Computed values

InAl$_2$P$_2$As [P3m1, trigonal], Cd on the In site, Cd doping level: 25% by LAK (remark: doubtful: the moment doesn't fit the electron count, so bands are partly filled on this k-mesh) -> calculated widest band gap in the vicinity of the Fermi level 1.049 eV, calculated HOMO-LUMO gap 0.000 eV
ordered Ga$_{0.75}$Al$_{0.25}$P [P3m1, trigonal] by PBE+D3(BJ) -> calculated widest band gap in the vicinity of the Fermi level 1.407 eV, calculated HOMO-LUMO gap 1.407 eV
ScZnInO$_4$ [R3m, rhombohedral], Pb on the Sc site, 1 of 4 replaced by DFT-PBEsol -> calculated widest band gap in the vicinity of the Fermi level 0.612 eV, calculated HOMO-LUMO gap 0.000 eV
GaAlO$_3$ [R3c, rhombohedral], neutral antisite Ga on the Al sublattice, simulation box of 40 atoms by DFT (LDA) -> calculated widest band gap in the vicinity of the Fermi level 3.792 eV, calculated HOMO-LUMO gap 3.792 eV; vs experiment: GaAlO3 (alloy, R-3c): band gap 6.45 eV (film, XPS energy-loss onset)
Rb2GeSe3 [C2/m], I substituting for Se (site 1 of 3), 5.56% I by HSE06@PBE (remark: doubtful) -> calculated widest band gap in the vicinity of the Fermi level 1.151 eV, M$_{tot}$ per cell 1 Bohr magnetons
wurtzite MgTe [P6$_3$mc, hexagonal], neutral Te vacancy defect, simulation box of 36 atoms by DFT-PBEsol -> calculated widest band gap in the vicinity of the Fermi level 1.557 eV, calculated HOMO-LUMO gap 1.557 eV; vs experiment: undoped MgTe (β, wurtzite, P63mc): band gap 3.49 eV (direct)
W4S7Se [Pm] by DFT-HSE06 -> calculated widest band gap in the vicinity of the Fermi level 1.412 eV, calculated HOMO-LUMO gap 1.412 eV
MgH$_2$ [Imma, orthorhombic], neutral H vacancy defect (2-fold site), simulation box of 72 atoms by B3LYP (remark: doubtful) -> calculated widest band gap in the vicinity of the Fermi level 2.233 eV
WMoSe$_3$Te [P3m1, trigonal] by B3LYP -> calculated widest band gap in the vicinity of the Fermi level 1.530 eV, calculated HOMO-LUMO gap 1.530 eV
CdSe [Cmc2$_1$, orthorhombic], neutral Cd self-interstitial, 32-atom simulation cell, -0.8% equibiaxial strain parallel to (11-20) by HSE06@PBE (remark: doubtful) -> calculated widest band gap in the vicinity of the Fermi level 0.848 eV; vs experiment: undoped CdSe (phase not stated): band gap 1.74 eV (bulk, direct)
Ba2ZrPbO6 [I4/m], N substituting for O (4-fold site), 8.33% N by rev-vdW-DF2 (remark: doubtful) -> calculated widest band gap in the vicinity of the Fermi level 0.824 eV
MgCd$_2$ZnSe$_4$ [I-4, tetragonal], neutral Cd vacancy defect (site 2 of 2), simulation box of 32 atoms by PBEsol+D3 (remark: doubtful: the moment doesn't fit the electron count, so bands are partly filled on this k-mesh) -> calculated widest band gap in the vicinity of the Fermi level 1.089 eV, calculated HOMO-LUMO gap 0.000 eV